At the hybrid DFT (HSE06) level, RuYCsH6 (F-43m, #216) (remark: without LO-TO splitting) shows a highest zone-center phonon of 1751 cm-1.
According to vdW-DF-C09, Ca2STe (P4/mmm) (remark: without LO-TO splitting) has a highest zone-center phonon of 253 cm-1.
According to PET-MAD-S 1.6 (machine-learned potential), CsIF2 (P63/mmc, #194) (remark: without LO-TO splitting) has a highest zone-center phonon of 476 cm-1.
At the HSE06+D3(BJ) level, 2H-tantalum disulfide (P63/mmc, #194) (+3% [11-20] uniaxial strain, lateral dimensions fixed) (remark: without LO-TO splitting) shows a highest zone-center phonon of 418 cm-1. Experiment gives unstrained TaS2 (2H, P63/mmc) a highest zone-centre phonon of 400 cm⁻¹ (Raman spectroscopy).